{"compound": "NbYPb2O6", "space_group": "C2/m", "system": "biaxially strained by +2.4% in the (001) plane, cell otherwise fixed", "method": "HSE06", "average nearest-neighbor distance [Å]": 2.147, "shortest Y–X distance (X in the first shell) [Å]": 2.288, "longest Y bond length in the first coordination shell [Å]": 2.290}
{"compound": "Cu2BaO2", "space_group": "I41/amd", "system": "biaxially strained by -1.5% in the (110) plane", "method": "PBEsol", "V/N [Å³/atom]": 16, "measured": "unstrained Cu2BaO2 (I41/amd): volume = 16.48 Å³/atom (diffraction)"}
{"compound": "AlRu4Hf3", "space_group": "R-3m", "method": "r2SCAN", "V/N [Å³/atom]": 16}
{"compound": "Cr5Ir", "space_group": "P4/mmm", "system": "-2% biaxial strain in the (100) plane", "method": "r2SCAN", "remark": "doubtful", "V/N [Å³/atom]": 13}
{"compound": "Ti5Ni4Pt", "space_group": "P4/mmm", "method": "EAM (force field)", "remark": "doubtful: it relaxed to a cell whose proportions differ from the given one's by over 8%", "min. optical phonon freq. at Γ (imag. as negative) [cm⁻¹]": 63.30}
{"compound": "chromium(II) oxide", "space_group": "P42/mmc", "system": "same cell size and shape as CuO", "method": "r2SCAN+rVV10", "net magnetization [μB/atom]": 1.7}
{"compound": "Mn4Co2SnSi", "space_group": "P-4m2", "method": "r2SCAN", "net magnetization [μB/atom]": 1.7}
{"compound": "C2H9N5S7", "space_group": "P-1", "method": "r2SCAN", "calculated Eg^dir [eV]": 0.926}
{"compound": "KFeO3", "space_group": "Pm-3m", "method": "LAK", "net magnetization [μB/atom]": 0.9}
{"compound": "Cd2AgCu3Si2Se4Te4", "space_group": "C2", "system": "same cell size and shape as Cu3AgCd2Si2S4Te4", "method": "r2SCAN", "harmonic mean of the directional hole effective masses [mₑ]": 0.312}
{"compound": "HgZn3SSe3", "space_group": "Pm", "method": "LMBJ", "me* [mₑ]": 0.19}
{"compound": "triuranium silicide", "space_group": "I4/mcm", "method": "PET-OMat-S (machine-learned potential)", "formation energy per atom [eV atom⁻¹]": -0.3, "measured": "formation enthalpy = -22 kcal/mol (298 K)"}
{"compound": "Ba2VInAl2S8", "space_group": "P-42m", "system": "on the lattice of Sr2VInAl2S8", "method": "HSE06", "average nearest-neighbor distance [Å]": 2.403, "average distance from the Ba site to its 8 nearest neighbors [Å]": 3.168}
{"compound": "SnPb4S2Se3", "space_group": "R3m", "method": "vdW-DF-cx", "calculated Eg^dir [eV]": 0.243}
{"compound": "SeOI2", "space_group": "P21/c", "system": "under an applied pressure of 1 GPa", "method": "r2SCAN+D3(BJ)", "harmonic mean of the directional hole effective masses [mₑ]": 1.108}
{"compound": "ilmenite-type ZnSnO3", "space_group": "R-3", "system": "at 10 GPa", "method": "r2SCAN", "remark": "doubtful", "harmonic mean of the directional hole effective masses [mₑ]": 2.768}